Crystal & Symmetry & System & Theory & Remark & Result & measured \\
\hline
ZnHgSi$_2$P$_4$ & I-4 & - & DFT (PBEsol) & doubtful & average electron effective mass 0.30 m0 & - \\
MgTi$_2$Pt$_9$ & P4/mmm & - & DFT-LDA & doubtful: it includes the strain energy of another functional's geometry & formation energy per atom -0.85 eV atom⁻¹ & - \\
Ag$_3$Pd$_3$InSb & Imm2 & (010) plane strained biaxially by -1.2% & DFT (PBEsol) & - & mean atomic volume 16.8 Å^3/atom & - \\
CrTi$_2$HfN$_4$ & Cmmm & +1% [010] uniaxial strain, lateral dimensions fixed & DFT (PBEsol) & - & nearest-neighbor distance averaged over all atoms 2.107 angstrom; minimum distance from Ti to its nearest neighbors 2.125 angstrom; longest Ti bond length in the first coordination shell 2.142 angstrom & - \\
Rb$_2$TeCl$_4$Br$_2$ & I4/mmm & - & vdW-DF-cx & - & mean atomic volume 31.9 Å^3/atom & - \\
LaCuO$_3$ & R-3c & (0001) plane strained biaxially by -0.5% & r2SCAN meta-GGA & - & density of states N(E) averaged over approximately E$_F$ ± 0.2 eV 0.246 states/eV per atom; elastic strain energy 0.591 meV atom⁻¹; mean in-plane stress σ$_∥$ (positive = tensile) -1.414 GPa & - \\
MoSbF$_6$ & P-3 & - & DFT (PBEsol) & not the ground state; doubtful: the cells may be in different spin or electronic states, so their differences needn't come from the stated change & formation energy per atom -2.19 eV atom⁻¹ & - \\
Li2BaNb2O7 & I4/mmm & - & HSE06 hybrid DFT & - & calculated minimum direct band gap 3.372 eV & - \\
Ti$_2$RuNiSb$_2$ & I-42d & - & DFT (PBEsol) & - & formation energy per atom -0.63 eV atom⁻¹ & - \\
BaSr3O8 & Fmmm & -2% uniaxial strain along [001] & HSE06 hybrid DFT & - & calculated minimum direct band gap 4.206 eV; elastic strain energy 3.866 meV atom⁻¹; uniaxial stress (tension positive) -3.888 GPa & - \\
argyrodite Li$_6$PO$_5$Cl & - & - & HSE06 hybrid DFT & - & lattice parameter along the a axis 8.212 angstrom; density ρ 2.256 g/cm³; nearest-neighbor distance averaged over all atoms 1.846 angstrom & a = 8.223 Å (X-ray diffraction) \\
CdI2-type NiO$_2$ & - & initial space group C2/m & PET-MAD-S 1.6 (machine-learned potential) & doubtful: it includes the strain energy of another functional's geometry & total energy with respect to the P-3m1 structure 1.27 meV atom⁻¹ & - \\